Computed values

crystal & space group & system & functional & remark & result & observed \\
\hline
Sn2ZrHfO6 & Pmm2 & on the lattice of Ge2ZrHfO6 & LAK & - & calculated smallest direct gap 2.394 eV & - \\
KMgP & P4/nmm & - & WC & - & volume 24.5 Å³/atom & - \\
VCoSi & F-43m & - & PBEsol & - & calculated smallest direct gap 0.995 eV & - \\
half-Heusler ZrPdSn & - & - & HSE06 & - & calculated band gap 0.70 eV & - \\
NaFeVO4 & Cmcm & - & PBE+U & - & magnetic moment 0.00 μB/atom & - \\
AuSbSSe & Amm2 & external pressure of 1 GPa & LDA & - & volume 20.6 Å³/atom & - \\
GaAlNP & P3m1 & - & SevenNet-l3i5 (machine-learned potential) & - & lowest optical phonon at the zone centre (negative if imaginary) 54.71 cm⁻¹ & - \\
SiO2 & I41/amd & - & non-SCC DFTB (tight binding) & - & energy relative to the C2/c structure 314.1 meV/atom & - \\
Zr3Ge3N8 & C2 & - & SevenNet-l3i5 (machine-learned potential) & - & bulk modulus 144 GPa & - \\
Cs2YAsSe & P-6m2 & +2.4% [11-20] uniaxial strain, lateral dimensions fixed & PBEsol & - & calculated band gap 0.00 eV & - \\
TiV2NbO8 & Cmmm & - & PET-OMat-S (machine-learned potential) & without LO-TO splitting & highest zone-center phonon 714 cm-1 & - \\
VNb2TaO8 & Pm & - & MACE-MPA-0 (machine-learned potential) & - & volume 12.1 Å³/atom & - \\
2H-SiC & P63mc & +2% biaxial strain in the (0001) plane & PBE & - & volume 10.9 Å³/atom & unstrained SiC (P63mc): volume 10.34 Å³/atom (diffraction) \\
RbKCa2F6 & Fm-3m & uniaxially strained by +3% along [001] & r2SCAN+D4 & - & electron effective mass 0.54 m_e & - \\
La-123 (Ba2LaCu3O7) & - & -1.5% (001) biaxial strain & PBE & - & longest distance from Cu to its first shell of neighbours 2.278 Å; strain normal to the (001) plane 1.332 % & - \\
Nb5S8 & - & sheet, +1.6% biaxial strain in its plane & RPBE & - & work function 5.86 eV & - \\
Sr2MgWO6 & I4/m & - & PBE & doubtful & hole mass (harmonic mean over directions) 1.944 m_e & - \\
Pb2ZrNbO6 & R3m & - & MACE-MPA-0 (machine-learned potential) & without LO-TO splitting & highest zone-center phonon 628 cm-1 & - \\
CrNbCN & R3m & lattice parameters set to TiNbCN values & PBEsol & doubtful & density of states within about 0.2 eV of the Fermi level 0.225 states/eV per atom; spin polarisation near the Fermi level -74.29 % & - \\
HfZrTi2O8 & C222 & uniaxially strained by -0.8% along [001] & PBE & - & calculated band gap 2.21 eV & - \\
MgGeO3 & R32 & +0.8% (11-20) biaxial strain & r2SCAN & - & electron effective mass 0.33 m_e & - \\
LiAg3Cl4 & C2/m & - & GFN1-xTB (tight binding) & doubtful: it relaxed to a cell whose proportions differ from the given one's by over 8% & hole mass (harmonic mean over directions) 1.180 m_e; shear modulus (Hill average) 13.37 GPa; Young's modulus (Hill average) 36.82 GPa & - \\
beta-TaNO & P21/c & - & r2SCAN & - & calculated band gap 2.30 eV & band gap 2.5 eV \\
PtS2 & - & 2D sheet & PET-MAD-S 1.6+D3(BJ) (machine-learned potential) & without LO-TO splitting & highest zone-center phonon 321 cm-1 & - \\